First-principles data

crystal & space group & experiment & functional & result \\
\hline
CrMnO6Sc2 & No. 14 & - & HSE06 & calculated E_g (direct) 3.49 eV \\
Be2CoMnO4 & No. 7 & - & a study of an altermagnet's splitting in HSE06 (with r2SCAN+U's k-mesh correction) & average altermagnetic spin splitting (HSE06) 0.023 eV \\
Ge3LaRh & No. 107 & - & r²SCAN & theoretical density 7.69 g/cm^3; ΔE vs. competing phases -54 meV per atom; cohesive energy E_c 5.00 eV/atom; density of states at the Fermi level 0.31 per eV per atom \\
BBe6Pd2 & No. 225 & - & r²SCAN & formation enthalpy -0.07 eV/atom \\
Cs3Al2F9 & R3m & Cs3Al2F9 (P63/mmc): volume = 17.80 Å³/atom (295 K, diffraction) & r²SCAN & average volume per atom 18.2 Å3/atom \\
ZnCr2O2Cl4 & Cm & - & r2SCAN+rVV10 & calculated E_g (direct) 1.77 eV \\
AcCdTl & No. 186 & - & PBE & formation enthalpy -0.38 eV/atom \\
F6NaSb & No. 225 & - & r²SCAN & calculated E_g 6.26 eV \\
CrCs2N4Ti & No. 216 & - & HSE06 & calculated E_g 1.17 eV \\
TcP2O7 & C2/c & - & r²SCAN & average volume per atom 11.6 Å3/atom \\
Tl4TeO5 & P41 & - & r2SCAN+rVV10 & theoretical density 9.43 g/cm^3; cohesive energy E_c 3.60 eV/atom \\
OsO2 & P21/c & OsO2 (P42/mnm): formation enthalpy = -70.4 kcal/mol (298 K) & r²SCAN & formation enthalpy -1.04 eV/atom \\
Ag2O4Se & No. 70 & formation enthalpy = -420.5 kJ/mol (compiled standard enthalpy of formation) & HSE06 & formation enthalpy -0.49 eV/atom \\
LiCaC2N & P1 & - & PBEsol & formation enthalpy -0.38 eV/atom \\
ZnVF4 & Cmmm & - & r2SCAN+U & calculated E_g (direct) 1.68 eV \\
PaRh2In & I4/mmm & - & r²SCAN & formation enthalpy -0.67 eV/atom \\